First-principles data

Zr₂Si on Si(111) | r²SCAN with HSE06 band edges | Schottky barrier to the conduction band: 0.421 eV | Schottky barrier to the valence band: 0.697 eV
TaON [C2/m] | r²SCAN | computed VBM–CBM gap: 2.6 eV [experiment: optical gap = 2.15 eV (roughly, at an unstated temperature)]
Ba6SbP3 [I-42d] | r²SCAN+rVV10 | magnetic moment per atom: 0.0 μB per atom
film of cubic SrZrO₃(100) on orthorhombic Sr₃Sn₂O₇(100) | r²SCAN+rVV10 | ideal work of separation: 2.83 J/m2 | minimum atom–atom distance between film and substrate: 2.09 Å | interfacial dipole: 1.05 eV
hexagonal LaBr₃(112̄0)/orthorhombic Te₂SO₇(010) | r²SCAN+rVV10 with HSE06 band edges | band offset VBM(LaBr₃) − VBM(Te₂SO₇): 1.75 eV | band offset CBM(LaBr₃) − CBM(Te₂SO₇): 1.33 eV
film of hexagonal YGa₂(101̄1) on hexagonal PtSn(101̄0) | r²SCAN+rVV10 | ideal work of separation: 1.94 J/m2 | minimum atom–atom distance between film and substrate: 2.61 Å | interfacial contact potential: -0.361 eV
cubic YPt₃(100)/cubic Cu₃TaTe₄(100) stack | r²SCAN+rVV10 with HSE06 band edges (remark: this method failed a lab check: a barrier's change between two metals on one substrate) | Schottky barrier to the conduction band: 0.529 eV | Schottky barrier to the valence band: 1.10 eV
CaI₂/phosphorene heterobilayer | r²SCAN+rVV10 | interlayer binding energy: 11.6 meV Å⁻² | vdW gap width: 3.69 Å | interfacial dipole: -0.114 eV
trigonal PdTe₂(0001)/hexagonal BaAl₂O₄(0001) stack | r²SCAN+rVV10 with HSE06 band edges (remark: this method failed a lab check: a barrier's change between two metals on one substrate) | Schottky barrier to the conduction band: 3.52 eV | Schottky barrier to the valence band: 2.11 eV
BiOBr/WSi₂N₄ heterobilayer | r²SCAN+rVV10 | interlayer binding energy: 15.8 meV Å⁻² | vdW gap width: 3.39 Å | interfacial dipole: 0.0268 eV
I-42m Ag2BaGeS4(100) on Fd-3m Ge(111) | r²SCAN+rVV10 | ideal work of separation: 1.23 J/m2 | minimum atom–atom distance between film and substrate: 2.31 Å | interfacial dipole: -0.182 eV
film of hexagonal Si₃N₄(0001) on orthorhombic YCuS₂(001) | r²SCAN+rVV10 | ideal work of separation: 0.764 J/m2 | minimum atom–atom distance between film and substrate: 1.92 Å | interfacial dipole: 1.37 eV
orthorhombic GeSe(001)/cubic SiGe(110) | r²SCAN+rVV10 with HSE06 band edges | band offset VBM(GeSe) − VBM(SiGe): -0.305 eV | band offset CBM(GeSe) − CBM(SiGe): 0.0186 eV
film of cubic Nb₃Pt(110) on hexagonal WC(101̄0) | r²SCAN+rVV10 | ideal work of separation: 5.56 J/m2 | minimum atom–atom distance between film and substrate: 2.06 Å | interfacial contact potential: -1.41 eV
tetragonal SnO₂(100)/cubic NdN(100) | r²SCAN+rVV10 with HSE06 band edges (remark: 4f levels left out) | band offset VBM(SnO₂) − VBM(NdN): -3.27 eV | band offset CBM(SnO₂) − CBM(NdN): -0.917 eV
film of tetragonal Na₂HgO₂(001) on cubic Cs₂SnCl₆(100) | r²SCAN+rVV10 | ideal work of separation: 0.198 J/m2 | minimum atom–atom distance between film and substrate: 2.95 Å | interfacial dipole: -0.0293 eV
P-3m1 ZrTe2(0001) on Fm-3m Cs2PbCl6(110) | r²SCAN+rVV10 | minimum atom–atom distance between film and substrate: 3.38 Å | interfacial dipole: -0.976 eV
Im-3m V(100) on Pm-3m BaZrO3(100) | r²SCAN+rVV10 (remark: this method failed a lab check: work of separation) | ideal work of separation: 2.95 J/m2
film of orthorhombic Ca₃Ti₂O₇(100) on cubic GaAs(110), coincidence cell 2 | r²SCAN+rVV10 | ideal work of separation: 0.711 J/m2 | minimum atom–atom distance between film and substrate: 1.89 Å | interfacial dipole: -2.55 eV
V on InAs(001) | r²SCAN | energy per unit interface area: -0.124 J/m2
Fd-3m YRh2(110) on R32 Ga7Te10(01-12) | r²SCAN+rVV10 | minimum atom–atom distance between film and substrate: 2.45 Å | interfacial dipole: -0.956 eV
TiSe₂/ML Bi₂Se₃ | r²SCAN+rVV10 | unrelaxed work of adhesion: 0.249 J/m2 | height of the monolayer above the substrate surface: 3.33 Å | WF of the contact: 5.52 eV | vacuum-level shift ΔE_vac upon sheet adsorption: -0.101 eV
film of cubic YNi₂(111) on rhombohedral Cr₂O₃(0001) | r²SCAN+rVV10 (remark: this method failed a lab check: work of separation) | ideal work of separation: 3.35 J/m2
GaAs0.8125P0.1875/Al0.9375Ga0.0625As on GaAs(001) | HSE06 + SOC | band offset CBM(Al₀.₉₃₇₅Ga₀.₀₆₂₅As) − CBM(GaAs₀.₈₁₂₅P₀.₁₈₇₅): 0.0230 eV | band offset VBM(GaAs₀.₈₁₂₅P₀.₁₈₇₅) − VBM(Al₀.₉₃₇₅Ga₀.₀₆₂₅As): 0.486 eV | computed energy gap of GaAs₀.₈₁₂₅P₀.₁₈₇₅: 1.46 eV | computed energy gap of Al₀.₉₃₇₅Ga₀.₀₆₂₅As: 1.97 eV
CdTe/CdₓMg₁₋ₓTe (x = 0.1875) interface, strained to Hg₀.₅Mg₀.₅Te (001) | HSE06 + SOC | band offset CBM(Cd₀.₁₈₇₅Mg₀.₈₁₂₅Te) − CBM(CdTe): 0.750 eV | band offset VBM(CdTe) − VBM(Cd₀.₁₈₇₅Mg₀.₈₁₂₅Te): 0.558 eV | computed energy gap of CdTe: 1.26 eV | computed energy gap of Cd₀.₁₈₇₅Mg₀.₈₁₂₅Te: 2.57 eV
Cu(001) on a polar orthorhombic hafnia-structured HfO₂(210) substrate | r²SCAN+rVV10 with HSE06 band edges | Schottky barrier to the conduction band: 2.69 eV
film of tetragonal FePt(101) on tetragonal CoF₂(101) | r²SCAN+rVV10 (remark: this method failed a lab check: work of separation) | ideal work of separation: 1.51 J/m2
amorphous Al₂O₃ with a Tc₃Ti overlayer | r²SCAN (remark: a learned potential made the glass; this method failed a lab check: effective work function on HfO₂) | eWF: 4.16 eV
film of hexagonal Sc₅Si₃(101̄1) on monoclinic TaS₃(101̄) | r²SCAN+rVV10 | ideal work of separation: 2.21 J/m2 | minimum atom–atom distance between film and substrate: 2.13 Å | interfacial contact potential: -1.59 eV
hexagonal Ti₃AlC₂(0001)/orthorhombic YAlO₃(001) stack, coincidence cell 2 | r²SCAN+rVV10 with HSE06 band edges (remark: this method failed a lab check: a barrier's change between two metals on one substrate) | Schottky barrier to the conduction band: 2.40 eV | Schottky barrier to the valence band: 4.95 eV
film of orthorhombic P(010) on tetragonal Ba₂ZnN₂(110) | r²SCAN+rVV10 | ideal work of separation: 0.589 J/m2 | minimum atom–atom distance between film and substrate: 3.24 Å | interfacial dipole: 1.71 eV
Fm-3m Ag(110) on I-43d Sc4C3(110) | r²SCAN+rVV10 (remark: this method failed a lab check: work of separation) | ideal work of separation: 2.18 J/m2